First-principles data

[DFT (PBEsol)] AsBiGa2Sn4 (I-4, no. 82): formation energy from the elements = 0.03 eV/atom
[HSE06 hybrid DFT] (100)-oriented AgAlRuTi surface (I-4m2, no. 119), t_film = 7.5 Å (remark: doubtful: it includes the strain energy of another functional's geometry): surface energy per unit area = 1.53 J/m^2
[SevenNet-0 (machine-learned potential)] (11-20)-oriented Co3FeNi2 surface (P3m1, no. 156), t_film = 6.1 Å: surface energy per unit area = 2.10 J/m^2
[r2SCAN meta-GGA] MgTe2 (Pnnm, no. 58): atomic volume = 30.5 Å³/atom [experiment: MgTe2 (Pa-3): volume = 28.89 Å³/atom (diffraction)]
[HSE06 hybrid DFT] Ca4Cu (Cc), Ag substituting for Cu, 1 in 6: ΔE_sub = -0.52 eV
[PET-MAD-S 1.6 (machine-learned potential)] CaFNSr (R3m, no. 160): atomic volume = 17.2 Å³/atom
[SevenNet-l3i5 (machine-learned potential)] CsCuK4O2Se (P4/mmm, no. 123), oxygen-site fluorine, substitution level 1/8: ΔE_sub = -1.39 eV
[HSE06 hybrid DFT] (100)-oriented InPRh2 surface (Pmmn, no. 59), t_film = 3.5 Å: calculated electronic band gap = 0.00 eV
[r2SCAN meta-GGA] FInO3Se (P21/m, no. 11): hole effective mass (harmonic mean over directions) = 1.525 m_e
[HSE06 hybrid DFT] (110)-oriented MoRh4Zr5 surface (P4/mmm, no. 123), t_film = 9.3 Å: calculated electronic band gap = 0.00 eV
[N12] Li8PtO6 (R-3), Mn substituting for Li (12-fold site), 6.25% Mn: net spin magnetization integrated over the cell = 4.001 Bohr magnetons, highest spin magnetic moment among all atomic sites = 3.377 Bohr magnetons
[DFT-LDA] In4NP3, (11-20) surface slab, ≈10 Å thick, P → Sb substitution at the outermost P sites: conduction band minimum below the vacuum level = 4.49 eV
[r2SCAN meta-GGA] BiSb3TeS5 (Pm) (remark: doubtful: it includes the strain energy of another functional's geometry): enthalpy of mixing ΔH_mix from the P21/m end members BiSb3S6 and BiSb3Te6 = 29.34 meV/atom
[r2SCAN+SOC] GeNi2 (P63/mmc, no. 194), germanium-site tin, substitution level 1/12: density of states within about 0.4 eV of the Fermi energy = 0.559 states/eV per atom
[r2SCAN+D3(BJ)] S2Se4Sn2Ti (Cm, no. 8), selenium-site bismuth (site 1 of 4), substitution level 1/12: lattice parameter along the a axis = 13.90 Å, lattice parameter b = 3.680 Å, c-axis lattice parameter = 9.334 Å, mean distance between the dopant and its 3 nearest neighbours = 2.779 Å, relative change in volume per atom = 4.614 %
[r2SCAN meta-GGA] Au3La2Pd2 (C2/m, no. 12), neutral boron in an interstitial position, supercell of 28 atoms: displacement d_max of the most displaced host atom = 0.595 Å
[OFR2] A15 Nb3Si (Pm-3n, no. 223), niobium-site magnesium, substitution level 1/24: density of states within about 0.4 eV of the Fermi energy = 0.910 states/eV per atom
[r2SCAN+rVV10] MnPd3PtZn3 (Pmmm, no. 47): atomic volume = 14.0 Å³/atom
[DFT (PBEsol)] BiK3Nb2O9 (P-3m1, no. 164), neutral missing niobium atom, vs. pure elements, 30 atoms/cell: formation energy E_f = 17.03 eV
[HSE12s] Al2Ni2Sc (P4/nmm, no. 129): calculated electronic band gap = 0.00 eV
[r2SCAN meta-GGA] CsPbTlCl6 (P312), (11-20) surface, 3.6 Å film: ionization energy = 7.08 eV
[r2SCAN meta-GGA] AlCrS4Zn (Imma, no. 74), neutral chromium-on-aluminum antisite, supercell of 28 atoms: mean radial displacement of the defect's first coordination shell (positive outward) = 0.002 Å, displacement d_max of the most displaced host atom = 0.004 Å
[DFT (PBEsol)] Al2AsGa4Sb5 (C2, no. 5): calculated electronic band gap = 0.39 eV
[HSEsol] (010)-oriented PbSn5Te6 surface (C2/m, no. 12), t_film = 13.4 Å: calculated electronic band gap = 0.77 eV